Q: What does r²SCAN give for wurtzite magnesium selenide (P63mc)?
A: The average volume per atom is 26 Å^3/atom.

Task: estimate the r²SCAN result for AlZn (I41md).
Answer: total magnetic moment per atom 0.0 μB per atom

Task: estimate the r²SCAN result for BiHf2S (P63/mmc).
Answer: crystallographic density D_x 11.88 g cm⁻³, decomposition energy (negative if stable) 141 meV/atom, cohesion energy 5.32 eV atom⁻¹ and N(E_F) 0.41 per eV per atom

Q: What does r²SCAN give for AlBeNO3Si (P21/m)?
A: The crystallographic density D_x is 3.02 g cm⁻³, the decomposition energy (negative if stable) is 40 meV/atom and the cohesion energy is 6.28 eV atom⁻¹.

Task: estimate the r²SCAN result for NiAs-type VTe (P63/mmc).
Answer: B_0 66 GPa

Task: estimate the r²SCAN result for BaCs3SbTe3Zr (P21/c).
Answer: calculated band-gap energy 1.9 eV

Task: estimate the r²SCAN+rVV10 result for the (0001) facet of Bi2Ge3Te6 (R-3m).
Answer: γ_surf 0.2 J/m^2

Q: What does r²SCAN+rVV10 give for the (021) facet of gamma-sulfur?
A: The γ_surf is 0.1 J/m^2.

Task: estimate the r²SCAN+rVV10 result for AgCdSc (I4mm) (remark: the magnetic order is undecided).
Answer: maximum local moment m_max 0.22 Bohr magnetons, magnetic polarization J 0.00 T, Fermi-level spin polarization magnitude 0.00 % and energy change from FM to the most stable non-FM ordering -1 meV per magnetic atom

Task: estimate the r²SCAN result for GaRuO4 (Cmmm).
Answer: maximum local moment m_max 1.51 Bohr magnetons, magnetic polarization J 0.00 T and energy change from FM to the most stable non-FM ordering -31 meV per magnetic atom

Task: estimate the HSE result for Br3MgNa (R-3).
Answer: dominant Raman peak frequency from the HSE06 hybrid functional 149 cm^-1, absolute Raman efficiency of the dominant line above 50 cm⁻¹ at the HSE06 level 24.9 10⁻⁹ per cm and steradian, HSE06 differential Raman cross section per unit volume summed over all non-LO lines above 50 cm⁻¹ 52.3 10⁻⁹ per cm and steradian, strongest-peak-to-total Raman area ratio A_peak/A_total (HSE06) 48 % and maximum phonon frequency ω_max at Γ (HSE06, no NAC) 267 cm^-1

Q: What does r²SCAN+U give for Magnéli phase O13Ti7?
A: The average volume per atom is 11 Å^3/atom.
In the lab, it shows a volume of 10.52 Å³/atom (diffraction).